DFT results

Q: What does SevenNet-l3i5 (machine-learned potential) give for Zr2Mo2CN3 (Imm2)?
A: The E_form is -0.72 eV atom⁻¹.

Q: What does revM06 give for 2H-strontium nickelate (P = 9 GPa)?
A: The calculated band gap is 4.97 eV.

Task: estimate the r2SCAN+rVV10 result for Sr2ZrPt3Sb4 (P-4m2) (+2.4% biaxial strain in the (001) plane).
Answer: density of states N(E) averaged over approximately E_F ± 0.2 eV 0.406 states/eV per atom

Q: What does DFT (PBEsol) give for HfMo2Mn (F-43m)?
A: The D_calc is 11.69 g/cm³, the average nearest-neighbor distance is 2.697 Å, the unit cell dimension a is 6.229 Å and the average nearest-neighbor distance at the 8-coordinate Hf site is 2.697 Å.

Q: What does DFT (PBEsol) give for CsKS (Pnma)?
A: The frequency of the lowest Γ-point optical mode (negative values denote imaginary frequencies) is 41.84 1/cm.

Task: estimate the DFT (PBEsol) result for orthorhombic lanthanum cuprate.
Answer: volume 13.3 Å³ per atom
In the lab, it shows a volume of 13.63 Å³/atom (diffraction).

Q: What does r2SCAN meta-GGA give for manganese aluminum (MnAl) (P4/mmm)?
A: The magnetic moment per atom is 1.32 μB per atom.

Q: What does OFR2 give for InGa4P2As3 (Imm2)?
A: The E_form is -0.38 eV atom⁻¹.